{"formula": "orthorhombic Li3TlHgSe3", "sg": "P2221, No. 17", "xc": "r²SCAN+rVV10", "theoretical density [g/cm³]": 6.12, "E_compound − E_competing phases [meV per atom]": 47, "atomization energy per atom [eV atom⁻¹]": 2.91}
{"formula": "hexagonal MgPdAs", "sg": "P63/mmc, No. 194", "xc": "DFT-r2SCAN", "enthalpy of formation [eV atom⁻¹]": -0.48}
{"formula": "LiAuF4", "sg": "C2/c", "xc": "DFT-r2SCAN", "cell volume per atom [Å^3/atom]": 12.4, "measured": "volume = 12.22 Å³/atom (diffraction)"}
{"formula": "orthorhombic Li5Fe3O8", "sg": "F222, No. 22", "xc": "r²SCAN+U", "highest magnetic moment on any atom [Bohr magnetons]": 3.95, "saturation magnetic polarisation Js [T]": 0.25, "absolute spin polarisation at the Fermi level [%]": 100, "energetic preference for ferromagnetism over the lowest-lying alternative ordering [meV per magnetic atom]": -13}
{"formula": "hexagonal CrB3S6", "sg": "P63/m, No. 176", "xc": "DFT-r2SCAN", "enthalpy of formation [eV atom⁻¹]": -0.60}
{"formula": "allabogdanite (diiron phosphide)", "xc": "DFT-PBE", "cell volume per atom [Å^3/atom]": 10.8, "measured": "Fe2P (P-62m): volume = 11.46 Å³/atom (295 K, diffraction)"}
{"formula": "1T-MnSe2", "sg": "P-3m1", "xc": "DFT-r2SCAN", "cell volume per atom [Å^3/atom]": 22.2, "measured": "MnSe2 (Pa-3): volume = 22.02 Å³/atom (diffraction)"}
{"formula": "Ba4Mo2O7", "sg": "C2/m", "xc": "r²SCAN+U", "highest magnetic moment on any atom [Bohr magnetons]": 1.30, "saturation magnetic polarisation Js [T]": 0.00, "absolute spin polarisation at the Fermi level [%]": 100, "energetic preference for ferromagnetism over the lowest-lying alternative ordering [meV per magnetic atom]": -35}
{"formula": "elpasolite K2NaVF6", "xc": "r²SCAN+U", "theoretical density [g/cm³]": 3.10, "E_compound − E_competing phases [meV per atom]": -38}
{"formula": "orthorhombic Co3Ti2O8", "sg": "Imm2, No. 44", "xc": "r²SCAN+rVV10", "net magnetization [Bohr magnetons per atom]": 0.00}
{"formula": "Rb2Zn3S4", "sg": "Ibam", "xc": "DFT-PBE", "theoretical density [g/cm³]": 3.67, "E_compound − E_competing phases [meV per atom]": -20, "atomization energy per atom [eV atom⁻¹]": 2.87}
{"formula": "orthorhombic HfNi3Au2", "sg": "Pmn21, No. 31", "xc": "DFT-r2SCAN", "modulus of elasticity in shear [GPa]": 78, "Young's modulus [GPa]": 205}